First-principles data

When Mn3Co2PtNi2 (Fmm2) is calculated with r2SCAN (remark: doubtful: it relaxed to a cell whose proportions differ from the given one's by over 8%), the magnetic moment per atom is 0.0 μB/atom. When B2FeNi (Amm2, no. 38) is calculated with PBEsol, the magnetic moment per atom is 0.2 μB/atom. We ran r2SCAN on Fe4N3 (I4/mmm) (spins alternating (100) planes) and found that its magnetic moment per atom is 0.0 μB/atom. When MoReS3Se (P3m1, no. 156) (pressure: 4 GPa) is calculated with r2SCAN, the magnetic moment per atom is 0.1 μB/atom. We ran LDA on AlCo7 (Fm-3m, no. 225) (+0.8% (001) biaxial strain) and found that its magnetic moment per atom is 1.2 μB/atom. When Co7Ti (P-6m2, no. 187) (+1.5% (0001) biaxial strain) is calculated with r2SCAN (remark: doubtful), the magnetic moment per atom is 1.2 μB/atom. We ran LDA (VWN) on Heusler MnNi2Sb (Fm-3m, no. 225) and found that its magnetic moment per atom is 1.0 μB/atom. Experimentally, MnNi2Sb (Fm-3m) has a saturation moment per atom of 0.825 μB. When Co4Ir3 (Immm, no. 71) is calculated with BEEF-vdW, the magnetic moment per atom is 0.8 μB/atom. When AlCrHfRu (F-43m, no. 216) ((111) in-plane biaxial strain of +2.4%, no out-of-plane cell relaxation) is calculated with r2SCAN+SOC, the magnetic moment per atom is 0.7 μB/atom. When Cr2Cu5Ni (I4/mmm, no. 139) (in the unit cell of Cr2Co5Ni) is calculated with HSE06, the magnetic moment per atom is 1.2 μB/atom. We ran LDA on Ni3O (P6322, no. 182) and found that its magnetic moment per atom is 0.0 μB/atom. We ran EV93 on Cu2NiMoO6 (R3) and found that its magnetic moment per atom is 0.4 μB/atom. We ran rVV10 on C32H22CuN8O4S4 (P1, no. 1) (pressure: 4 GPa) and found that its magnetic moment per atom is 0.0 μB/atom. When Co2Pt (C2/m, no. 12) (90° spin spiral) is calculated with LDA, the magnetic moment per atom is 0.0 μB/atom. We ran r2SCAN on AuCo2Cu2In (P3m1, no. 156) (pressure: 4 GPa) and found that its magnetic moment per atom is 0.5 μB/atom. When Fe2Sb3 (R-3c) (-1.5% biaxial strain in the (0001) plane) is calculated with rVV10, the magnetic moment per atom is 0.3 μB/atom. When Heusler Co2SnZr is calculated with WC, the magnetic moment per atom is 0.5 μB/atom. Experimentally, it has a saturation moment per atom of 0.45 μB (polycrystal, SQUID magnetometry). When FeLuNO (P4/mmm, no. 123) (AFM ↑↓↑↓) is calculated with HISS, the magnetic moment per atom is 0.0 μB/atom. We ran SOGGA on Co4PSi3Y2 (P4mm, no. 99) (FM) and found that its magnetic moment per atom is 0.1 μB/atom. We ran rev-vdW-DF2 on HfSe4V (P21/m, no. 11) (opposite spins on successive (010) layers) and found that its magnetic moment per atom is 0.0 μB/atom. When BaCo4O8Sr (P-3, no. 147) (+3% strain along the [0001] axis, no transverse cell relaxation) is calculated with PBEsol, the magnetic moment per atom is 0.0 μB/atom. We ran PBEsol on La2NiO6V (R-3, no. 148) (pressure: 3 GPa) and found that its magnetic moment per atom is 0.1 μB/atom. We ran LDA on Co3Fe (I4/mmm, no. 139) and found that its magnetic moment per atom is 1.8 μB/atom. When Co5Ir (P-62m, no. 189) (+3.6% [1-100]/[0001] shear strain) is calculated with HSE06 (remark: doubtful: the cell isn't fully relaxed), the magnetic moment per atom is 1.8 μB/atom. When Se8SnV2Zr (P-3m1, no. 164) (opposite spins on successive (0001) layers) is calculated with LDA, the magnetic moment per atom is 0.0 μB/atom. We ran PBEsol on CoFe3MnNi (P4mm, no. 99) (in the unit cell of Fe3CoPdNi) and found that its magnetic moment per atom is 1.9 μB/atom. We ran r2SCAN on YMn2B2 (I4/mmm) and found that its magnetic moment per atom is 0.8 μB/atom. When Fe2Ir7MnNi2 (Cmm2, no. 35) is calculated with HSE06, the magnetic moment per atom is 1.2 μB/atom. When Fe6Co2Pt3Ni (Amm2) is calculated with PBEsol, the magnetic moment per atom is 1.7 μB/atom. When SmZn5 (P6/mmm, no. 191) is calculated with r2SCAN, the magnetic moment per atom is 1.0 μB/atom. We ran r2SCAN on IrMn7 (Fm-3m, no. 225) (+1% strain along the [001] axis, no transverse cell relaxation) and found that its magnetic moment per atom is 3.5 μB/atom. We ran HLE17 on monoclinic NiO4W (pressure: 8 GPa) and found that its magnetic moment per atom is 0.3 μB/atom.